DFT results

| Crystal | Symmetry | Case | observed | Method | Remark | Result |
|---|---|---|---|---|---|---|
| (11-20)-oriented CsHgTlCl6 surface | P312, trigonal | 13.7 Å film | - | GGA-PBEsol | - | theoretical lowest direct bandgap 2.413 eV |
| (11-20)-oriented KCuTe surface | P63/mmc, hexagonal | 11.0 Å film | - | HSE06 hybrid DFT | - | theoretical lowest direct bandgap 2.194 eV |
| (100)-oriented Pb4SnSe5 surface | Immm, orthorhombic | 8.6 Å film | - | GGA-PBEsol | - | theoretical lowest direct bandgap 0.873 eV |
| RaSr2S3 | P-3m1, trigonal | - | - | r²SCAN-L | - | theoretical lowest direct bandgap 2.892 eV |
| (100)-oriented BeZn4Se3Te2 surface | Imm2, orthorhombic | 8.1 Å film | - | HSE06 hybrid DFT | - | theoretical lowest direct bandgap 2.619 eV |
| RbSb | P21/c | (010) surface, 10.7 Å film | bulk RbSb (P212121): band gap = 0.88 eV | HSE06 hybrid DFT | - | theoretical lowest direct bandgap 0.263 eV |
| Hf2S3Te | C2/m, monoclinic | ultrathin sheet, 3 layers | - | HSE06+D3 | - | theoretical lowest direct bandgap 0.703 eV |
| bismuth thiobromide | P21/m, monoclinic | ultrathin sheet, 1 layer | BiSBr (Pnma): smallest direct gap = 1.97 eV (nanostructure, diffuse reflectance) | HISS | - | theoretical lowest direct bandgap 3.186 eV; hole effective mass (harmonic mean over directions) 0.952 mₑ |
| (010)-oriented SrAl2TiO6 surface | C2/c, monoclinic | 11.0 Å film | - | HSE06 hybrid DFT | - | theoretical lowest direct bandgap 4.072 eV |
| (11-20)-oriented NaLiBe2As2 surface | P-3m1, trigonal | 9.5 Å film | - | sX-LDA | - | theoretical lowest direct bandgap 1.596 eV |
| (100)-oriented Sc2Ga3AlN6 surface | C2/m, monoclinic | 4.5 Å film | - | GW (G₀W₀@PBEsol) | - | theoretical lowest direct bandgap 1.295 eV |
| ScSbSe3 | R3m, rhombohedral | - | - | r²SCAN+rVV10 | - | theoretical lowest direct bandgap 1.102 eV |
| RbKSc2As2O | I4mm, tetragonal | - | - | HSE06 hybrid DFT | - | theoretical lowest direct bandgap 0.858 eV |
| (101)-oriented dilithium oxide surface | P42/mnm, tetragonal | 10.0 Å film | - | EV93 | - | theoretical lowest direct bandgap 2.541 eV |
| (11-20)-oriented InAl3PAs3 surface | R3m, rhombohedral | 6.1 Å film | - | HISS | - | theoretical lowest direct bandgap 1.335 eV |
| In3Ga2P5 | Imm2 | (010) surface, 10.1 Å film | - | HSEsol | - | theoretical lowest direct bandgap 1.817 eV |
| (010)-oriented HgGa2Se2 surface | C2/m, monoclinic | 3.7 Å film | - | GW (G₀W₀@r²SCAN) | - | theoretical lowest direct bandgap 3.306 eV |
| (100)-oriented KTlS surface | P21/m, monoclinic | 5.6 Å film | - | r²SCAN+SOC | - | theoretical lowest direct bandgap 1.966 eV |
| (010)-oriented Al3As2Sb surface | Pmn21, orthorhombic | 12.4 Å film | - | r2SCAN meta-GGA | - | theoretical lowest direct bandgap 1.501 eV |
| (010)-oriented In5PAsSb3 surface | Imm2, orthorhombic | 6.7 Å film | - | HSE06 hybrid DFT | - | theoretical lowest direct bandgap 1.012 eV |
| (110)-oriented Tl2S2Te surface | Cmc21, orthorhombic | 5.9 Å film | - | mTASK | - | theoretical lowest direct bandgap 2.692 eV |
| (110)-oriented In2Ti2O7 surface | C2/m, monoclinic | 10.4 Å film | - | HSE06 hybrid DFT | - | theoretical lowest direct bandgap 4.607 eV |
| (100)-oriented CuGa2AsTe2 surface | I-4m2, tetragonal | 10.4 Å film | - | HSE12s | - | theoretical lowest direct bandgap 0.478 eV |
| Re2SSeTe2 | P-1, triclinic | - | - | HISS | - | theoretical lowest direct bandgap 1.501 eV; hole effective mass (harmonic mean over directions) 0.538 mₑ |
| red copper oxide | P43212, tetragonal | - | Cu2O (Pn-3m): band gap = 2.2 eV (direct) | vdW-DF2 | doubtful: the gap is so narrow that the bands may be crossed or inverted | theoretical lowest direct bandgap 0.672 eV |
| YScO3 | Pnma | (001) surface, 10.8 Å film | - | HSE06 hybrid DFT | - | theoretical lowest direct bandgap 4.985 eV |
| OsGa2 | Fddd, orthorhombic | - | - | HSE06 hybrid DFT | - | theoretical lowest direct bandgap 1.595 eV |
| Cd2ZnTe3 | Cc | (010) surface, 20.2 Å film | - | HSE06 hybrid DFT | - | theoretical lowest direct bandgap 1.966 eV |
| BaSn2Te3 | Pmc21, orthorhombic | - | - | GGA-PBEsol | - | theoretical lowest direct bandgap 0.564 eV |
| CaZnAsH | R-3m, rhombohedral | - | - | HSE06 hybrid DFT | - | theoretical lowest direct bandgap 2.563 eV |
| (100)-oriented Ga5P3Sb2 surface | Imm2, orthorhombic | 8.1 Å film | - | HSE06 hybrid DFT | - | theoretical lowest direct bandgap 1.605 eV |
| TiRhAs | - | thin (110)-oriented layer, about 8 Å thick (on the ordered crystal's own axes), with P for the outermost As | - | HSE03 | - | theoretical lowest direct bandgap 0.395 eV |